First-principles data

Task: estimate the hybrid DFT (HSE06) result for ZnAg in R-3m (on the lattice of AuAg).
Answer: calculated band gap 0.0 eV
Experiment gives unstrained ZnAg (phase not stated) a band gap of 0 eV (metallic, no gap).

Q: What does GW (G0W0 from HSE06) give for Tl$_2$HSBr in #11?
A: The calculated band gap is 3.1 eV.

Q: What does DFT (LDA) give for MgPb$_4$Se$_5$ in #160?
A: The calculated band gap is 0.6 eV.

Q: What does SCAN give for Ag2WTe4 in I-42m?
A: The calculated band gap is 0.6 eV.

Task: estimate the hybrid DFT (HSE06) result for In$_2$AlNAs$_2$ in #156.
Answer: calculated band gap 0.0 eV

Task: estimate the TPSSh result for stannite Cu2HgSnSe4 in I-42m.
Answer: calculated band gap 0.2 eV
In experiments on it, the band gap is 0.17 eV (tetragonal).

Task: estimate the HSE12s+SOC result for Ta$_6$O in #12 (under biaxial strain of -2.4% in the (001) plane).
Answer: calculated band gap 0.0 eV

Q: What does M05-2X give for c-boron arsenide (strained +5.4% in shear between [110] and [001])?
A: The calculated band gap is 3.6 eV.
Experimentally, unstrained BAs (F-43m) has a band gap of 1.8 eV (approximate value).

Task: estimate the evGW0@r2SCAN result for RbNaCdS$_2$ in #119.
Answer: calculated band gap 3.2 eV

Q: What does hybrid DFT (HSE06) give for chalcopyrite silver aluminum telluride (under biaxial strain of +1.6% in the (110) plane, other dimensions fixed)?
A: The calculated band gap is 1.9 eV.
In the lab, unstrained AgAlTe2 (chalcopyrite, I-42d) shows a band gap of 2.2 eV.

Q: What does hybrid DFT (HSE06) give for VW in #65 (constrained to the TaW lattice)?
A: The calculated band gap is 0.0 eV.

Q: What does HSE03 give for TaTiZn$_4$ in #47?
A: The calculated band gap is 0.0 eV.

Q: What does AM05 give for cubic double perovskite Ba$_2$ScTaO$_6$?
A: The calculated band gap is 3.1 eV.
In experiments on it, the band gap is 4.66 eV (powder, diffuse reflectance).

Q: What does hybrid DFT (HSE06) give for Pb$_5$S$_4$Te in #166 (under biaxial strain of +1% in the (11$\bar{2}$0) plane)?
A: The calculated band gap is 0.8 eV.

Task: estimate the hybrid DFT (HSE06) result for AlBN$_2$ in #156 (strained +6.75% in shear between [11$\bar{2}$0] and [1$\bar{1}$00]).
Answer: calculated band gap 5.2 eV

Q: What does hybrid DFT (HSE06) give for Sb$_2$S$_5$ (antimony pentasulfide) in #43?
A: The calculated band gap is 2.8 eV.